HSE06 hybrid DFT predicts that Bi substituting for Pb in PbHg3Te4 in P-43m (1 in 4) (remark: doubtful) has a calculated largest gap near E_F of 0.416 eV and a calculated occupied-unoccupied gap of 0.000 eV.

HISS predicts that neutral V_{O} in CaO4Ru in I41 (24-atom host supercell) has a calculated largest gap near E_F of 2.328 eV, a calculated occupied-unoccupied gap of 2.328 eV, a total magnetic moment per cell of 0.000 μB and a largest local magnetic moment (spin contribution) of 1.128 μB.

PBE0 gives neutral V_{Se} in GeSeTe in C2 (36-atom host supercell) a calculated largest gap near E_F of 1.793 eV and a calculated occupied-unoccupied gap of 1.793 eV.

Experiment gives GaTe (P63/mmc) a smallest direct gap of 1.45 eV (film, optical transmission). r2SCAN+D3(BJ)-ATM+SOC predicts that Sc_{Te} in hexagonal GaTe (1 of 16 replaced) has a calculated largest gap near E_F of 0.234 eV and a calculated occupied-unoccupied gap of 0.000 eV.